thortveitite-type In2Ge2O7 (space group C2/m), -2% uniaxial strain along [010] / DFT (PBEsol) / a-axis lattice constant: 6.703 Å / b-axis lattice constant: 8.692 Å / c: 4.988 Å / mass density: 5.684 g/cc / mean NN distance: 1.820 Å / shortest In nearest-neighbour distance: 2.119 Å; vs lab value: In2Ge2O7 (C2/m): a = 6.647, b = 8.773, c = 4.918 Å (300 K, X-ray diffraction, on the paper's own axes)
Ta4AlC3 MAX phase / DFT (PBEsol) / volume per atom: 13 Å³ per atom; vs lab value: volume 12.64 Å³/atom (293 K, diffraction)
CuGeAs (space group F-43m, No. 216) / MACE-MPA-0 (machine-learned potential) / formation energy: 0.1 eV/atom
aluminum tantalate (space group C2/m, No. 12), -0.75% biaxial strain parallel to (001) / DFT (PBE) / longest O–neighbour distance in the first coordination sphere: 2.172 Å / strain along the (001) plane normal: 0.459 %
CoNiCu (space group Imm2), -1.5% biaxial strain in the (100) plane / SevenNet-l3i5 (machine-learned potential) / elastic strain energy: 6.805 meV/atom / mean in-plane stress σ∥ (positive = tensile): -6.689 GPa
Mn3PtNi8 (space group P4/mmm), +3.6% biaxial strain in the (001) plane / DFT (PBE) / net magnetic moment μ: 1.2 μB per atom
SnGe2O6 (space group C2, No. 5) / DFT (PBE) (remark: doubtful) / hole effective mass (harmonic mean over directions): 5.135 m₀
CsSnClI2 (space group Pmmm, No. 47) / PET-OMAD-S (machine-learned potential) / volume per atom: 40 Å³ per atom
NaCuSe (space group P4/nmm, No. 129), +2.4% biaxial strain parallel to (110) / PBE+D3(BJ)+U / calculated direct gap Eg,dir: 0.765 eV
ordered Ga0.75Al0.25N (space group Pm, No. 6), -2% biaxial strain parallel to (001) / GFN1-xTB (tight binding) / volume per atom: 12 Å³ per atom
A15 V3Ge (space group Pm-3n), +2% uniaxial strain along [111] / DFT (PBEsol) / average DOS within approximately ±0.2 eV of the Fermi level: 1.480 states/eV per atom / elastic strain energy: 2.157 meV/atom / uniaxial stress (tension positive): 2.925 GPa
ordered Si3.5Ge0.5C3 (space group Imm2, No. 44), under uniaxial strain of -0.8% in the [001] direction / PET-OMat-S (machine-learned potential) / elastic strain energy: 0.652 meV/atom / uniaxial stress (tension positive): -2.144 GPa
ScSbO4 (space group I-4) / DFT (PBEsol) / K0: 8 GPa
Nb3MoCo8 (space group P-4m2, No. 115), under 6 GPa / DFT (PBE) / volume change: -2.652 %
Si2GeO6 (space group C2, No. 5) / DFT (PBEsol) / electron band mass: 0.52 m₀
B20 MnSi (space group P213), -1.6% uniaxial strain along [111] / MACE-MPA-0 (machine-learned potential) / elastic strain energy: 2.733 meV/atom / uniaxial stress (tension positive): -4.648 GPa
cubic lead titanate (space group Pm-3m, No. 221) / optB88-vdW / K0: 184 GPa; vs lab value: PbTiO3 (P4mm): bulk modulus 81.56 GPa
Zr2Nb2CrC5 (space group R-3m, No. 166) / DFT (PBEsol) (remark: doubtful) / volume per atom: 11 Å³ per atom
Nb2TiCrN4 (space group P2/m, No. 10) / HSEsol / calculated energy band gap: 0.0 eV
full-Heusler TaRu2Al / DFT (PBEsol) / Hill-averaged Poisson ratio: 0.271 / polycrystalline longitudinal sound velocity: 6.170 km s⁻¹ / transverse wave speed cT in a polycrystalline solid: 3.459 km s⁻¹ / ΘD (elastic): 471.6 K
K2NiF4-type Ba2ZrO4 / rigid-ion Morse (force field) / volume per atom: 17 Å³ per atom; vs lab value: volume 17.16 Å³/atom (diffraction)
WMo2ReS8 (space group Pmm2, No. 25) / GFN1-xTB (tight binding) (remark: doubtful: it relaxed to a cell whose proportions differ from the given one's by over 8%) / average DOS within approximately ±0.4 eV of the Fermi level: 0.215 states/eV per atom / arithmetic mean of the Voigt and Reuss shear moduli: 23.00 GPa / modulus of elasticity (Hill average): 60.41 GPa
In3B5N8 (space group Imm2) / PBE+D3(BJ) / average DOS within approximately ±0.4 eV of the Fermi level: 0.155 states/eV per atom
spinel cadmium aluminate, under uniaxial strain of +0.8% in the [001] direction / DFT-LDA / volume per atom: 10 Å³ per atom
ordered Ge0.25Si0.75 (space group P-4m2, No. 115) / DFT (PBEsol) (remark: without LO-TO splitting) / highest Γ-point phonon frequency: 486 1/cm; vs lab value: Ge0.25Si0.75 (diamond-type random alloy, Fd-3m): highest zone-centre phonon 502 cm⁻¹ (film, 300 K, Raman scattering)
VNbO4 (space group P-421m) / CHGNet 0.3.0 (machine-learned potential) (remark: without LO-TO splitting) / highest Γ-point phonon frequency: 730 1/cm
TiTaGe2 (space group Pmm2, No. 25), +2.4% biaxial strain parallel to (001) / DFT (PBEsol) / calculated energy band gap: 0.0 eV
WV2ReS8 (space group P-6m2, No. 187) / PBE+D3(BJ) / volume per atom: 17 Å³ per atom
TiPBr (space group P3m1, No. 156), -1% biaxial strain parallel to (0001) / MACE-MPA-0+D3(BJ) (machine-learned potential) / volume per atom: 22 Å³ per atom
ordered In0.5Al0.5N (space group R-3m, No. 166) / PET-OMat-S (machine-learned potential) / frequency of the lowest Γ-point optical mode (negative values denote imaginary frequencies): 175.1 1/cm
Pb3HfZr2Se9 (space group P3m1, No. 156) / DFT (PBEsol) / volume per atom: 29 Å³ per atom
TaNbO4 (space group P21/c), +1.5% uniaxial strain along [100] / SevenNet-0 (machine-learned potential) / volume per atom: 12 Å³ per atom